PET-OMat-S (machine-learned potential) run on F6InKRb2 (No. 225) finished: volume = 20.1 Å³/atom [experiment: volume = 18.78 Å³/atom (298 K, diffraction)]